According to hybrid DFT (HSE06), Be3Si3B2As8 [P-4] has a computed smallest direct gap of 1.48 eV and a computed band gap including spin-orbit coupling of 1.38 eV.

According to r²SCAN+rVV10, GaAlN2 [Pmc2_1] has a compression modulus of 207 GPa.

At the DFT (r2SCAN) level, a neutral vacant O site (VO) in SrLa3Al4O12 [P4/mmm] shows a change in total supercell magnetisation on introducing a vacancy of 0.00 μB.

At the DFT (r2SCAN) level, the (010) surface of strontium iron tungstate (Sr2FeWO6) [P2_1/c] shows an ionization energy of 3.75 eV.

At the DFT (r2SCAN) level, ScMoSi62 [R3m] shows a computed band gap E_g of 0.38 eV.

At the DFT (r2SCAN) level, dicobalt phosphide (Co2P) [P4/nmm] shows an E_f of -0.36 eV atom⁻¹. As measured, Co2P (Pnma) has a formation enthalpy of -188 kJ/mol (298 K).

According to DFT (r2SCAN), the (010) surface of Cs4Li4Cu2Ga2Se5S3 [C2] (remark: may be polar) has a surface formation energy of 0.39 J m-2.

At the DFT (r2SCAN) level, ThCr4C4 [I4/m] shows a net spin moment of 0.00 μB/atom.

At the DFT (r2SCAN) level, yttrium orthoaluminate perovskite shows a density of 5.35 g/cm3, a ΔE vs. competing phases of -2 meV/atom and an atomization energy per atom of 6.88 eV atom⁻¹. Measurements on it find a density of 5.37 g/cm³ (298 K, Ce-activated).

At the hybrid DFT (HSE06) level, ZnBeO2 [P41212] shows a net spin moment of 0.00 μB/atom.

At the hybrid DFT (HSE06) level, Na2Ga2SiSe6 [I4/mcm] shows a computed band gap E_g of 2.64 eV.

At the DFT (r2SCAN) level, the (312) surface of Ac2BiO2 [Cmce] shows a surface formation energy of 0.69 J m-2.

At the DFT (r2SCAN) level, the (103) surface of BaAgAl3 [I4mm] shows a surface formation energy of 0.84 J m-2.

According to DFT (r2SCAN), a N interstitial (N(i)) in Y2ScSi2 [Immm] has a N–host binding energy for a single guest atom of 2.03 eV, a change in cell volume induced by one extra nitrogen atom of 8.9 Å^3 and a net spin moment change of the simulation cell after inserting one nitrogen atom of 1.37 μB.

According to r²SCAN+U, Mn2CrSbO6 [P2_1/c] has a net spin moment of 0.00 μB/atom.

According to DFT (r2SCAN), ScMoN2 [Pnma] (NM calculation) has a density of 6.59 g/cm3, an atomization energy per atom of 6.17 eV atom⁻¹ and a density of states at the Fermi energy of 0.061 per eV per atom.

According to DFT (r2SCAN), molybdenum(VI) oxide (MoO3) [I4_1/a] has a density of 3.93 g/cm3, a ΔE vs. competing phases of 69 meV/atom and an atomization energy per atom of 5.54 eV atom⁻¹. In experiments on MoO3 (orthorhombic, Pnma), the density is 4.71 g/cm³. In experiments on MoO3 (rhombic, Pnma), the cohesive energy is 5.5367 eV per atom (0 K).

At the hybrid DFT (HSE06) level, CsAs3O6 [C2/c] shows a cell volume per atom of 26.7 Å3/atom.

At the hybrid DFT (HSE06) level, ZnGaZrN3 [P6_3mc] shows a computed band gap E_g of 2.87 eV.

According to the study of a defect (r²SCAN, along one configuration coordinate), Nb-site Zr (ZrNb) in LiCu2NbS4 [P3_1] has a RT width of the acceptor PL band of 0.12 eV.

According to G0W0 with spin-orbit coupling, Al4HfS8 [P2/m] has a computed band gap E_g of 1.86 eV.

According to G0W0 with spin-orbit coupling, bismuth niobate (BiNbO4) [C2/c] has a computed band gap E_g of 3.66 eV. As measured, BiNbO4 (phase not stated) has a band gap of 2.6 eV.

At the DFT (r2SCAN) level, Zr2CN [Fd-3m] shows an E_f of -1.53 eV atom⁻¹.

According to hybrid DFT (HSE06), Li12OsMo5O24 [P1] (remark: the magnetic order is undecided) has a largest site-resolved magnetic moment of 0.72 μB and a saturation magnetisation μ_0M_s of 0.04 T.

At the DFT (r2SCAN) level, MgHfZr2N4 [P63/mmc] shows a rigidity modulus of 155 GPa and a modulus of elasticity in tension of 378 GPa.

At the the study of a defect (r²SCAN+rVV10, along one configuration coordinate) level, S-site P (PS) in Zn3BeS4 [P-43m] shows a RT width of the acceptor PL band of 0.35 eV and a Huang-Rhys factor of the defect of 9.3.

According to DFT (r2SCAN), BaSr3B8S16 [P222] has a density of 2.95 g/cm3, a ΔE vs. competing phases of 10 meV/atom and an atomization energy per atom of 4.83 eV atom⁻¹.

At the hybrid DFT (HSE06) level, CoBe4Al [F-43m] shows a computed band gap E_g of 0.64 eV.

According to DFT (r2SCAN), KNaY2Zr2O8 [P-421m] has a cell volume per atom of 14.8 Å3/atom.

According to RPA, on RPBE's structures, the (001) surface of IrGe2 [I4_1/acd] has an adsorption energy ΔE_ads of H at the random-phase approximation (RPA) level of 0.06 eV.

According to hybrid DFT (HSE06), LaSCl [R-3m] has a computed smallest direct gap of 4.16 eV and a computed band gap including spin-orbit coupling of 4.16 eV.

According to DFT (r2SCAN), KTO (KTaO3) [Pm-3m] has a cell volume per atom of 12.7 Å3/atom. Measurements on it find a volume of 12.69 Å³/atom (298 K, diffraction).